First-principles data

compound	space group	system	functional	result	lab value
CdTe	R3m, rhombohedral	temperature: 300	r2SCAN	c-axis phonon thermal conductivity κph at room temperature (Boltzmann transport equation, r²SCAN meta-GGA) 4.49 W m⁻¹ K⁻¹	CdTe (F-43m): thermal conductivity 7.5 W/(m K) (300 K)
Sc₂Se₂S	C2/m, monoclinic	-	r2SCAN	c-axis phonon thermal conductivity κph at room temperature (Boltzmann transport equation, r²SCAN meta-GGA) 3.90 W m⁻¹ K⁻¹	-
MgZnO₂	Pna2₁, orthorhombic	temperature: 300	r2SCAN	c-axis phonon thermal conductivity κph at room temperature (Boltzmann transport equation, r²SCAN meta-GGA) 27.99 W m⁻¹ K⁻¹; lattice thermal conductivity enhancement on isotopic purification at room temperature (r2SCAN) 5.6 %	-
Y2ZrO5	Cmcm	temperature: 300	r2SCAN	c-axis phonon thermal conductivity κph at room temperature (Boltzmann transport equation, r²SCAN meta-GGA) 13.51 W m⁻¹ K⁻¹	-
ZnInAsSe	Pmn2₁, orthorhombic	temperature: 300	r2SCAN	c-axis phonon thermal conductivity κph at room temperature (Boltzmann transport equation, r²SCAN meta-GGA) 9.25 W m⁻¹ K⁻¹	-
InGeSe₃	R3̄, rhombohedral	temperature: 300, grain: 20	r2SCAN+rVV10	c-axis phonon thermal conductivity κph at room temperature (Boltzmann transport equation, r²SCAN meta-GGA) 1.20 W m⁻¹ K⁻¹	-
Al₂CS	R3̄m, rhombohedral	temperature: 300	r2SCAN+rVV10	c-axis phonon thermal conductivity κph at room temperature (Boltzmann transport equation, r²SCAN meta-GGA) 4.53 W m⁻¹ K⁻¹	-
BaIn₄Se₇	Pc, monoclinic	temperature: 300	r2SCAN+rVV10	c-axis phonon thermal conductivity κph at room temperature (Boltzmann transport equation, r²SCAN meta-GGA) 0.34 W m⁻¹ K⁻¹	-